{"compound": "ordered Ta0.5Nb0.5C", "space_group": "P-3m1, trigonal", "method": "SevenNet-l3i5 (machine-learned potential)", "lowest optical phonon at the zone centre (negative if imaginary) [cm⁻¹]": 100.5}
{"compound": "Au4In", "space_group": "P-6m2, hexagonal", "method": "PET-OMat-S (machine-learned potential)", "remark": "doubtful: it relaxed to a cell whose proportions differ from the given one's by over 8%", "lowest optical phonon at the zone centre (negative if imaginary) [cm⁻¹]": 17.55}
{"compound": "eitelite C2MgNa2O6", "system": "at 7.5 GPa", "method": "r²SCAN", "lowest optical phonon at the zone centre (negative if imaginary) [cm⁻¹]": 139.1, "mean electronic relative permittivity": 2.465, "long-wavelength refractive index (mean over directions)": 1.570, "birefringence (extraordinary less ordinary index)": -0.150, "experiment": "C2MgNa2O6 (R-3) at ambient pressure: refractive index 1.45 (at 589 nm, along c)"}
{"compound": "epsilon-cobalt monosilicide", "system": "-0.5% biaxial strain in the (001) plane", "method": "GGA-PBEsol", "lowest optical phonon at the zone centre (negative if imaginary) [cm⁻¹]": 204.8}